When cesium lead iodide dibromide (CsPbIBr2) (Cmc21, orthorhombic) is calculated with GGA-PBEsol (remark: doubtful), the relative permittivity εr (electronic contribution, averaged over directions) is 4.458 and the direction-averaged n(0) is 2.111.

When the (101) surface plane of Ti5Te4 (I4/m, tetragonal) (t_film = 13.8 Å) is calculated with DFT-LDA (remark: doubtful: it includes the strain energy of another functional's geometry), the γ_surf is 1.37 J/m².

When a Ge dopant on a Cu site in cuprous oxide (Cu2O) (Pn-3m, cubic) (3.12% Ge doping) is calculated with GGA-PBEsol, the theoretical maximum gap around the Fermi energy is 0.341 eV and the theoretical energy separation between the highest filled and lowest empty states is 0.000 eV. Experimentally, undoped Cu2O (cuprite, simple cubic, Pn-3m) has a band gap of 2.12 eV (300 K, time-resolved two-photon photoemission).

When WPtNi2 (I-4m2, tetragonal) is calculated with EAM (force field) (remark: without LO-TO splitting), the highest-frequency Γ mode without LO–TO splitting is 255 1/cm.

We ran r2SCAN meta-GGA on the (001) surface plane of CsZnBr3 (C2/m, monoclinic) (t_film = 11.6 Å) and found that its γ_surf is 0.07 J/m².

We ran PET-MAD-S 1.6 (machine-learned potential) on the (100) surface plane of Pd8Au (I4/mmm, tetragonal) (t_film = 8.3 Å) and found that its γ_surf is 1.78 J/m².

We ran SCAN+rVV10 on ordered Ti0.75Hf0.25 (Cmcm, orthorhombic) and found that its near-Fermi-level density of states (DOS, window half-width ≈ 0.4 eV) is 1.139 states/eV per atom.

We ran HSE12 on the (0001) surface plane of VSn2 (P6222, hexagonal) (t_film = 4.9 Å) (remark: doubtful: it includes the strain energy of another functional's geometry) and found that its γ_surf is 0.42 J/m².